Crystal, Space group, System, Functional, Remark, Computed energy gap [eV], measured
In3AsSb2, "P3m1, no. 156", lattice fixed to that of In3PSb2, HSE, -, 0.00, -
InY2SbTe6, "Cm, no. 8", -, rVV10, doubtful: the gap is so narrow that the bands may be crossed or inverted, 0.13, -
CoNiGeSi3, R3m, "+1.6% uniaxial strain along [0001], other dimensions held", HSE, -, 0.00, -
NbRh2Al intermetallic, "P4/mmm, no. 123", lattice fixed to that of MoRh2Al, r²SCAN, -, 0.00, -
roquesite (InCuS2), -, -, r²SCAN, -, 0.39, "band gap = 1.5 eV (chalcopyrite, 298 K)"
MgCd2C3N6, C2/m, -, HSE, -, 3.72, -
Cs3TlF4 (cesium thallium fluoride), "R3m, no. 160", -, GW (G₀W₀@r²SCAN), -, 6.68, -
PtTe2 (platinum telluride), "P-3m1, no. 164", "[1-100], [11-20] shear strain component = +0.75%", GGA-PBEsol, -, 0.00, "PtTe2 (layered 1T, P-3m1): band gap = 0.5 eV (monolayer, scanning tunneling spectroscopy)"
3R-WS2, "R3m, no. 160", uniaxial strain ∥ [11-20]: +1%, r²SCAN0, -, 2.26, "unstrained WS2 (3R, R3m): optical gap = 2.07 eV"
TaV2 intermetallic, "I4/mmm, no. 139", -, HSE, -, 0.00, "TaV2 (C-15, Fd-3m): band gap = 0 eV (a metal, no gap)"
CrFePd8Au2 intermetallic, "Fmmm, no. 69", -, v2-sregTM, not the ground state, 0.00, -
ordered Ca2NBr0.5I0.5, "R-3m, no. 166", -, WC, -, 2.27, -